DFT results

According to revPBE+D3, diopside (CaMgSi$_2$O$_6$) has a lattice constant a of 9.772 Å, a lattice constant b of 8.908 Å, a lattice constant c of 5.263 Å and a cell angle β of 105.64 degrees. Experiment gives it a = 9.752, b = 8.926, c = 5.248 Å (powder XRD, on the paper's own axes). At the DFT (PBE) level, CsCl-type LaAg shows a bulk modulus of 51 GPa. In experiments on it, the bulk modulus is 48.9 GPa (270 K, from measured elastic constants). According to rVV10, NaSc(SeO3)2 (Pnma) has a theoretical least direct gap of 3.70 eV. Experimentally, it has an optical gap of 5.5 eV (298 K, UV-vis diffuse reflectance). At the revPBE+D3 level, chalcopyrite ZnSiP2 (I-42d) shows a volume of 18.3 Å³ per atom. According to B3LYP, Cs$_2$HgSn$_3$Se$_8$ (P2$_1$2$_1$2$_1$) (r2SCAN+rVV10 optimized structure) (remark: it relaxed far from the starting structure) has a theoretical band gap of 2.16 eV. In experiments on Cs2HgSn3Se8 (P212121), the band gap is 1.96 eV (orthorhombic). According to PBE+D3, chalcopyrite CuAlS$_2$ (I$\bar{4}$2d) has a volume of 18.1 Å³ per atom. As measured, CuAlS2 (I-42d) has a volume of 18.57 Å³/atom (diffraction). At the DFT (PBE) level, TbFeO$_3$ (Pnma) shows a lattice constant a of 5.672 Å, a lattice constant b of 7.653 Å and a lattice constant c of 5.306 Å. As measured, TbFeO3 (Pnma) has a = 5.602, b = 7.635, c = 5.326 Å (diffraction, on the paper's own axes). According to RPBE, PdGa (P213) has an energy of formation of -0.63 eV per atom. In the lab, it shows a formation enthalpy of -143 kJ/mol (give or take 0.024, by high-temperature direct synthesis calorimetry).